Calculated properties

Q: What does HSE06 give for Ag2HfSeO6 in R3 (on the lattice of Ag2HfTeO6)?
A: The mean nearest-neighbour distance is 1.963 Å and the avg. NN distance at the Se site (6 neighbors) is 1.823 Å.

Q: What does r²SCAN+D3(BJ) give for C₅H₈Te₃ in #15 (under an applied pressure of 4 GPa)?
A: The hole effective mass (harmonic mean over directions) is 0.531 m_e.

Q: What does r2SCAN give for Pd1 Rh1 Sc2 in #123?
A: The V/N is 17.3 A^3/atom.

Task: estimate the DD-PBE0 result for SnTeS4 in P2/m (+3% shear strain between [100] and [010]).
Answer: computed electronic band gap 1.14 eV

Q: What does PET-OMat-S+D3(BJ) (machine-learned potential) give for C26H10N4 in P-1?
A: The lowest optical-branch frequency at the BZ center (negative for an imaginary mode) is 56.40 cm⁻¹.

Task: estimate the HSE06+D3 result for C4 Cl4 S3 in #2 (under an applied pressure of 3 GPa).
Answer: computed direct gap Eg,dir 3.066 eV and hole effective mass (harmonic mean over directions) 3.478 m_e

Task: estimate the r2SCAN result for Co2 Mg3 Y4 in #10 (uniaxial strain ∥ [100]: +0.75%).
Answer: V/N 24.0 A^3/atom

Q: What does r2SCAN give for Al4 As2 N1 P1 in #115?
A: The single-crystal elastic constant C33 is 128.2 GPa, the single-crystal elastic constant C44 is 67.97 GPa, the Poisson's ratio νH in the Hill approximation is 0.261, the empirical Vickers hardness estimate is 8.381 GPa, the aggregate compressional wave velocity VP is 7.079 km s⁻¹ and the transverse wave speed cT in a polycrystalline solid is 4.027 km s⁻¹.

Q: What does MACE-MPA-0 (machine-learned potential) give for Fe2Au6Ni in C2/m?
A: The Hill shear modulus is 37.25 GPa, the Young's modulus (Voigt–Reuss–Hill average) is 102.6 GPa, the Poisson's ratio νH in the Hill approximation is 0.377, the aggregate compressional wave velocity VP is 3.491 km s⁻¹, the transverse wave speed cT in a polycrystalline solid is 1.552 km s⁻¹ and the θD from the mean sound velocity is 206.3 K.

Q: What does r2SCAN give for Bi2 Ge1 S2 Te2 in #25?
A: The maximum distance from S to its first-shell neighbors is 3.097 Å.

Q: What does r2SCAN give for Ga1 Mn2 Ti1 in #225 (fixed TiRu₂Ga cell) (remark: doubtful)?
A: The mean nearest-neighbour distance is 2.627 Å and the avg. NN distance at the Mn site (8 neighbors) is 2.627 Å.

Task: estimate the r2SCAN result for La2 Ni1 P1 in #62.
Answer: mass per unit volume 6.464 g cm⁻³, mean nearest-neighbour distance 2.601 Å, unit cell dimension a 7.740 Å, cell length b 4.309 Å, c lattice constant 11.32 Å and average distance from the P site to the atoms in its nearest-neighbour shell 2.368 Å

Task: estimate the SevenNet-l3i5 (machine-learned potential) result for L12 TaCo3 in Pm-3m.
Answer: Hill shear modulus 74.49 GPa, Young's modulus (Voigt–Reuss–Hill average) 202.8 GPa, single-crystal elastic constant C11 320.4 GPa, single-crystal elastic constant C12 205.2 GPa, single-crystal elastic constant C44 88.48 GPa and Poisson's ratio νH in the Hill approximation 0.361

Task: estimate the r²SCAN+D3(BJ) result for C6H5FN2 in P-1 (at 1.5 GPa).
Answer: unit cell dimension a 5.719 Å, cell length b 6.675 Å, c lattice constant 7.695 Å, mass per unit volume 1.617 g cm⁻³, mean nearest-neighbour distance 1.124 Å and shortest bond length from N to its first coordination sphere 1.153 Å

Q: What does r²SCAN+SOC give for Hf1 In1 Pd2 in #123?
A: The E_f is -0.67 eV/atom.

Task: estimate the r2SCAN result for ordered Ga₀.₂Al₀.₈As₀.₈Sb₀.₂ in #44.
Answer: V/N 24.0 A^3/atom

Task: estimate the r2SCAN result for Ag1 Mg4 Pd2 Rh1 in #166 (-1.5% (11-20) biaxial strain).
Answer: c lattice constant 21.62 Å, mass per unit volume 6.922 g cm⁻³, mean nearest-neighbour distance 2.652 Å, shortest bond length from Ag to its first coordination sphere 2.736 Å, maximum distance from Ag to its first-shell neighbors 3.149 Å and (11-20) out-of-plane strain 1.273 %

Task: estimate the rMS-RPBEl result for In1 K2 in #191.
Answer: average DOS within approximately ±0.2 eV of the Fermi level 0.681 states/eV per atom and Fermi-surface average of vF 3.762 10⁵ m/s

Task: estimate the PET-OMAD-S (machine-learned potential) result for As3 Ga1 In4 N2 in #8.
Answer: V/N 21.0 A^3/atom

Task: estimate the MS1 result for Sr2Ca2Sb2Te in I4/mmm.
Answer: CBM effective mass 0.14 m_e

Q: What does SCAN+rVV10 give for Ge1 Pt1 Si1 Y1 in #12?
A: The computed electronic band gap is 0.00 eV.

Task: estimate the PBEsol result for beta1-Cu₃Al (uniaxial strain ∥ [111]: -0.5%).
Answer: V/N 12.1 A^3/atom

Task: estimate the r²SCAN-L result for CrNi in Pm-3m.
Answer: max. atomic spin moment ms 2.937 μB

Task: estimate the SOGGA result for O7 Sc2 V2 in #12 (ISPIN = 1).
Answer: V/N 12.4 A^3/atom

Q: What does SevenNet-0 (machine-learned potential) give for Al1 Ga1 O1 Sc6 in #129?
A: The Hill shear modulus is 32.00 GPa, the Young's modulus (Voigt–Reuss–Hill average) is 87.25 GPa, the highest phonon frequency at q = 0 for the cell used in the calculation is 342.5 cm⁻¹, the energy difference ΔE with respect to the F-43m ordered configuration is 0.472 meV per atom, the Poisson's ratio νH in the Hill approximation is 0.363 and the aggregate compressional wave velocity VP is 6.253 km s⁻¹.

Task: estimate the r2SCAN result for Nb2WCo5 in Imm2 (on the lattice of Nb2WMo5).
Answer: average DOS within approximately ±0.2 eV of the Fermi level 1.044 states/eV per atom, spin polarisation of the electronic states near the Fermi level -16.77 % and max. atomic spin moment ms 2.098 μB

Task: estimate the r2SCAN result for Ag1 Ga1 Mn2 Te4 in #121 (fixed AgCd₂GaTe₄ cell).
Answer: net magnetic moment μ 1.25 Bohr magnetons per atom

Q: What does HSE06 give for ordered MoTe₀.₂₅S₁.₇₅ in #160?
A: The computed direct gap Eg,dir is 2.029 eV.

Q: What does HSE06+D3 give for C₁₀H₁₀Br₆IN₂P in #12 (under an applied pressure of 2 GPa)?
A: The computed direct gap Eg,dir is 1.541 eV.

Q: What does optB86b-vdW give for CuHgF5 in C2/m?
A: The average DOS within approximately ±0.2 eV of the Fermi level is 0.262 states/eV per atom, the spin polarisation of the electronic states near the Fermi level is 27.79 % and the max. atomic spin moment ms is 0.596 μB.

Task: estimate the CHGNet 0.3.0 (machine-learned potential) result for Ag1 O3 Ta1 in #12 (under an applied pressure of 1.5 GPa).
Answer: V/N 13.7 A^3/atom
In the lab, Ag1 O3 Ta1 (R3c) at ambient pressure shows a volume of 12.10 Å³/atom (diffraction).

Task: estimate the rVV10 result for C1 S2 in #136.
Answer: V/N 25.5 A^3/atom